Calculated properties

At the r2SCAN level, intermetallic MnAuNiAl [#47] (remark: not the ground state; doubtful: it relaxed to a cell whose proportions differ from the given one's by over 8%; without LO-TO splitting) shows a highest zone-center phonon frequency of 311 cm⁻¹.

According to PBEsol, intermetallic LaNb2Al4 [#139] (remark: without LO-TO splitting) has a highest zone-center phonon frequency of 337 cm⁻¹.

Experiment gives unstrained SZn (F-43m) a highest zone-centre phonon of 276.9 cm⁻¹ (inelastic neutron scattering at room temperature). At the r2SCAN level, wurtzite SZn [#186] (+3% isotropic strain within the (11-20) plane) (remark: without LO-TO splitting) shows a highest zone-center phonon frequency of 317 cm⁻¹.

When unstrained ZrB12 (Fm-3m) is measured, the highest zone-centre phonon is 1090 cm⁻¹ (single crystal, polarised Raman scattering). According to CHGNet 0.3.0 (machine-learned potential), ZrB12 (zirconium boride) [#225] (+2.4% biaxial strain parallel to (111), zero out-of-plane strain) (remark: without LO-TO splitting) has a highest zone-center phonon frequency of 910 cm⁻¹.

At the MACE-MPA-0 (machine-learned potential) level, Fe4InGaN2 (iron indium gallium nitride) [#187] (remark: without LO-TO splitting) shows a highest zone-center phonon frequency of 383 cm⁻¹.

According to r2SCAN, intermetallic Pd5Ni [#189] (remark: doubtful: the run may have ended in a false, metastable or unconverged electronic or spin state; without LO-TO splitting) has a highest zone-center phonon frequency of 222 cm⁻¹.

According to MACE-MPA-0 (machine-learned potential), BaBi2O4 [Cmcm] (remark: without LO-TO splitting) has a highest zone-center phonon frequency of 481 cm⁻¹.

According to PET-OMAD-S (machine-learned potential), In2Sc3GaN6 (indium scandium gallium nitride) [#6] (remark: without LO-TO splitting) has a highest zone-center phonon frequency of 626 cm⁻¹.

In the lab, unstrained Se2Si (bulk chain structure of edge-sharing tetrahedra, Ibam) shows a highest zone-centre phonon of 515 cm⁻¹ (Raman). At the r2SCAN+D3(BJ) level, orthorhombic Se2Si [#72] (+3% isotropic strain within the (001) plane) (remark: without LO-TO splitting) shows a highest zone-center phonon frequency of 509 cm⁻¹.

At the r2SCAN+D3(BJ) level, C8H6S2 [#14] (remark: without LO-TO splitting) shows a highest zone-center phonon frequency of 3246 cm⁻¹.

At the SevenNet-l3i5 (machine-learned potential) level, La3SO3 [R-3] (remark: without LO-TO splitting) shows a highest zone-center phonon frequency of 407 cm⁻¹.

According to SevenNet-0 (machine-learned potential), intermetallic ZrTiPt2Pd4 [#123] (remark: without LO-TO splitting) has a highest zone-center phonon frequency of 174 cm⁻¹.